{"compound": "Cd3 Cs2 Te4", "space_group": "Ibam", "system": "(123) facet", "method": "r2SCAN+rVV10", "surface energy σ [J/m2]": 0.3}
{"compound": "As1 Ba1 F1 Mn1", "space_group": "P4/nmm", "method": "Boltzmann equation in r2SCAN", "off-diagonal share of the lattice thermal conductivity at 300 K from r2SCAN Boltzmann transport [%]": 1.50, "mean phonon Γ/ω at 300 K (r2SCAN BTE) [%]": 1.19}
{"compound": "barium dimolybdate (BaMo2O7)", "space_group": "Pa-3", "method": "r²SCAN", "calculated smallest direct gap [eV]": 4.36}
{"compound": "Al5 C6 Mg3 Sc1", "space_group": "P31m", "method": "r2SCANh", "remark": "without LO-TO splitting", "ω_max(Γ) [1/cm]": 716}
{"compound": "Cd1 Hf2 Ru4 Te1", "space_group": "I41/amd", "method": "PBEsol", "net magnetic moment μ [Bohr magnetons per atom]": 0.0}
{"compound": "GaPON2", "space_group": "P21", "method": "HSE06", "calculated VBM–CBM gap [eV]": 5.7}
{"compound": "zirconium silicon telluride (ZrSiTe)", "space_group": "P4/nmm", "system": "spin-orbit: if heavy", "method": "the bands' velocities (r2SCAN, with PBEsol's spin-orbit correction)", "unscreened free-carrier plasma energy (r2SCAN meta-GGA, any SOC correction included) [eV]": 2.94}
{"compound": "phosphoric anhydride (P2O5)", "space_group": "P321", "method": "r²SCAN", "ρ [g/cm^3]": 3.37, "formation energy with respect to competing phases [meV atom⁻¹]": 89, "cohesion energy [eV/atom]": 5.00, "measured": "P4O10 (H-form, R3c): density 2.3 g/cm³; P4O10 (phase not stated): cohesive energy 6734.3 kJ/mol (enthalpy of atomisation at 298.15 K)"}
{"compound": "NaPt2S3", "space_group": "R-3m", "system": "(0001) surface", "method": "r2SCAN+rVV10", "surface energy σ [J/m2]": 0.3}
{"compound": "Ag1 As1 Ge2 P2", "space_group": "Cmc21", "method": "HSE06+D3", "calculated smallest direct gap [eV]": 1.41, "ρ [g/cm^3]": 5.15, "formation energy with respect to competing phases [meV atom⁻¹]": 81}
{"compound": "Hf4 Ir4 Pt3 Sb7 Sc3", "space_group": "R3m", "method": "r²SCAN", "modulus of rigidity [GPa]": 70, "Young's modulus E [GPa]": 181}
{"compound": "Al3 Co2 Mn5 V2", "space_group": "P-3m1", "system": "(10-12) facet", "method": "r²SCAN", "surface energy σ [J/m2]": 2.1}
{"compound": "MoBO3", "space_group": "C2/c", "method": "r2SCAN+U", "remark": "without scattering by spins", "κ_ph,a (300 K, r2SCAN+U BTE) [W m-1 K-1]": 36.49, "r2SCAN+U phonon thermal conductivity in the b direction at 300 K from the Boltzmann transport equation [W m-1 K-1]": 31.51, "κ_L along c at 300 K (r2SCAN+U, phonon BTE) [W m-1 K-1]": 34.24, "maximum directional κ_L at 300 K from the r2SCAN+U phonon Boltzmann transport equation [W m-1 K-1]": 40.04, "κ_l,avg (300 K, isotopically pure, BTE, r²SCAN+U) [W m-1 K-1]": 37.02}
{"compound": "Cr1 Ge1 N4 Ta1", "space_group": "P4122", "method": "r²SCAN", "incompressibility [GPa]": 249}
{"compound": "cubic pyrochlore silver metaantimonate", "method": "r²SCAN", "modulus of rigidity [GPa]": 75, "Young's modulus E [GPa]": 192}
{"compound": "Li1 O2 Sb1", "space_group": "C2/c", "method": "r²SCAN", "modulus of rigidity [GPa]": 19, "Young's modulus E [GPa]": 45}
{"compound": "Ir1 Os2 Sb1 Te5", "space_group": "Pnma", "method": "r²SCAN", "ρ [g/cm^3]": 10.40, "formation energy with respect to competing phases [meV atom⁻¹]": 59, "cohesion energy [eV/atom]": 4.34}
{"compound": "Hg2 K1 Mo2 Nb1 Se4 Te2", "space_group": "Cm", "method": "HSE06", "calculated smallest direct gap [eV]": 1.11}
{"compound": "Cs2Au5In8", "space_group": "P-3m1", "system": "spin-orbit: if heavy", "method": "the bands' velocities (r2SCAN, with PBEsol's spin-orbit correction)", "unscreened free-carrier plasma energy (r2SCAN meta-GGA, any SOC correction included) [eV]": 3.51}
{"compound": "Cu2SCl", "space_group": "R3m", "method": "r²SCAN", "modulus of rigidity [GPa]": 18, "Young's modulus E [GPa]": 48}
{"compound": "Mo3 S8 Te6 W4", "space_group": "P-6", "system": "temperature: 300", "method": "Boltzmann equation in r2SCAN+rVV10", "mean phonon Γ/ω at 300 K (r2SCAN BTE) [%]": 0.30, "off-diagonal share of the lattice thermal conductivity at 300 K from r2SCAN Boltzmann transport [%]": 0.89}
{"compound": "Be2 Ga1 Li1 Te4", "space_group": "I-42m", "method": "r²SCAN", "incompressibility [GPa]": 45}
{"compound": "Hf2SnO6", "space_group": "P42/mnm", "method": "HSE06", "ΔE_f [eV/atom]": -2.9}
{"compound": "Ti3P-type Nb3Si", "space_group": "P42/n", "method": "r²SCAN", "ΔE_f [eV/atom]": -0.5}
{"compound": "δ-tungstia", "method": "r2SCAN+U", "calculated smallest direct gap [eV]": 2.24, "calculated band-gap energy (incl. SOC) [eV]": 2.17, "measured": "band gap 2.6 eV (δ (triclinic), before transition to ε phase near -40 C)"}
{"compound": "As3 Ga2 Ge1 In2 P1 Si1", "space_group": "Cm", "method": "r2SCAN+rVV10", "net magnetic moment μ [Bohr magnetons per atom]": 0.0}
{"compound": "Al1 B1 Ru1", "space_group": "Cmcm", "method": "r²SCAN", "net magnetic moment μ [Bohr magnetons per atom]": 0.0}
{"compound": "Al6 Mg5 O14", "space_group": "P-1", "method": "r²SCAN", "average volume per atom [Å³/atom]": 9}
{"compound": "Ge2 O6 Sb1", "space_group": "P42/mnm", "method": "r2SCAN+rVV10", "ΔE_f [eV/atom]": -1.6}
{"compound": "As1 Hf1 Os1", "space_group": "P31m", "method": "r2SCAN+rVV10", "ρ [g/cm^3]": 15.21, "formation energy with respect to competing phases [meV atom⁻¹]": 141, "cohesion energy [eV/atom]": 6.76, "density of states at the Fermi level [per eV per atom]": 0.51}
{"compound": "anatase-type zirconium(IV) oxide", "method": "r²SCAN", "average volume per atom [Å³/atom]": 14, "measured": "ZrO2 (P21/c): volume 11.70 Å³/atom (diffraction)"}
{"compound": "As4 Ga2 In2 Te1 Zn1", "space_group": "R3m", "method": "r2SCAN+rVV10", "modulus of rigidity [GPa]": 32, "Young's modulus E [GPa]": 82}